{"formula": "AgAu2Sn", "sg": "Pmm2", "case": "+3.6% uniaxial strain along [010]", "xc": "WC", "calculated VBM–CBM gap [eV]": 0.0}
{"formula": "ordered CdSe₀.₆₂₅Te₀.₃₇₅", "sg": "#156", "case": "-1% biaxial strain in the (0001) plane", "xc": "GGA-PBEsol", "remark": "doubtful: the gap is so narrow that the bands may be crossed or inverted", "calculated VBM–CBM gap [eV]": 0.0}
{"formula": "ordered PbSe₀.₅Te₀.₅", "sg": "#156", "xc": "SevenNet-0 (machine-learned potential)", "remark": "without LO-TO splitting", "highest Γ-point phonon frequency [cm⁻¹]": 100}
{"formula": "ScGa₅N₆", "sg": "#146", "xc": "GGA-PBE", "electron effective mass m* [m_e]": 0.21}
{"formula": "ZrVWC2", "sg": "R3m", "case": "-1.2% biaxial strain in the (0001) plane", "xc": "GGA-PBEsol", "atomic volume [Å3/atom]": 12}
{"formula": "YLiPCl", "sg": "#160", "xc": "AM05", "electron effective mass m* [m_e]": 0.77}
{"formula": "NiPd", "sg": "#164", "case": "-2% biaxial strain in the (0001) plane", "xc": "GGA-PBEsol", "atomic volume [Å3/atom]": 12}
{"formula": "TaWTe₄", "sg": "#187", "case": "+1.5% biaxial strain in the (0001) plane", "xc": "rev-vdW-DF2", "atomic volume [Å3/atom]": 27}
{"formula": "Ga₃In₃S₂Se₄", "case": "ultrathin sheet", "xc": "PBE+D4", "remark": "doubtful", "electron affinity (EA) [eV]": 4.1}
{"formula": "ZrSnPb₂O₆", "sg": "#123", "xc": "GGA-PBE", "hole effective mass (harmonic mean over directions) [m_e]": 1.715}
{"formula": "CdI2-type PtO₂", "case": "+2.4% biaxial strain in the (0001) plane", "xc": "PBE+D3(BJ)", "strain energy per atom [meV per atom]": 17.10, "average in-plane stress (σxx + σyy)/2 (tensile > 0) [GPa]": 9.686}
{"formula": "ordered CdS₀.₅Te₀.₅", "sg": "#156", "case": "+3% biaxial strain in the (0001) plane", "xc": "GGA-PBEsol", "a-axis length [Å]": 4.468, "c [Å]": 6.944, "density [g/cm3]": 5.319, "nearest-neighbor distance averaged over all atoms [Å]": 2.617, "shortest bond length from Cd to its first coordination sphere [Å]": 2.525, "distance from Cd to its farthest first-shell neighbor [Å]": 2.814}
{"formula": "MoTiCN", "sg": "#156", "case": "-0.5% uniaxial strain along [0001]", "xc": "SevenNet-l3i5 (machine-learned potential)", "strain energy per atom [meV per atom]": 0.395, "σ (uniaxial, tension positive) [GPa]": -2.429}
{"formula": "In2Ga3AlSb6", "sg": "P3m1", "xc": "SevenNet-0 (machine-learned potential)", "B0 [GPa]": 40}
{"formula": "minium (Pb₃O₄)", "case": "+1% uniaxial strain along [100]", "xc": "PET-OMAD-S (machine-learned potential)", "strain energy per atom [meV per atom]": 0.070, "σ (uniaxial, tension positive) [GPa]": 0.192}
{"formula": "SnSSe", "sg": "#9", "xc": "GGA-PBEsol", "atomic volume [Å3/atom]": 29}
{"formula": "GaBSb₂", "sg": "#115", "xc": "r²SCAN", "density [g/cm3]": 5.798, "nearest-neighbor distance averaged over all atoms [Å]": 2.420, "a-axis length [Å]": 3.997, "c [Å]": 5.809, "⟨dNN⟩ (Sb site, 4-fold coordination) [Å]": 2.475}
{"formula": "MoTe₂", "case": "ultrathin sheet, +3% biaxial strain in its plane", "xc": "PW91", "ionisation energy [eV]": 5.1}
{"formula": "LiAsSe2", "sg": "P4/mmm", "xc": "r2SCAN+D3(BJ)", "calculated VBM–CBM gap [eV]": 0.0, "measured": "LiAsSe2 (Cc): optical gap 1.06 eV (at an unstated temperature)"}
{"formula": "cubic perovskite TiBaO₃", "case": "at 6 GPa", "xc": "GW (G₀W₀@PBE)", "calculated minimum direct band gap [eV]": 3.163, "measured": "TiBaO3 (Pm-3m) at ambient pressure: band gap 3.41 eV (thermal gap from high-temperature equilibrium conductivity (above 600 C), conductivity minimum vs PO2)"}
{"formula": "Zr₃CN₂", "sg": "#12", "case": "C2/m order with 50% unlike pairs", "xc": "r²SCAN", "density [g/cm3]": 6.995, "nearest-neighbor distance averaged over all atoms [Å]": 2.298, "a-axis length [Å]": 17.00, "b lattice parameter [Å]": 3.276, "c [Å]": 5.674, "angle between the a and c axes of the conventional cell [degrees]": 109.5}
{"formula": "ordered Sc₀.₅In₀.₅N", "sg": "#25", "xc": "GGA-PBEsol", "atomic volume [Å3/atom]": 12}
{"formula": "Si₂VMo₂N₅", "sg": "#160", "xc": "PET-OMAD-S (machine-learned potential)", "atomic volume [Å3/atom]": 9}
{"formula": "Ta₃CB₂", "sg": "#38", "xc": "GGA-PBEsol", "E_f [eV/atom]": -0.4}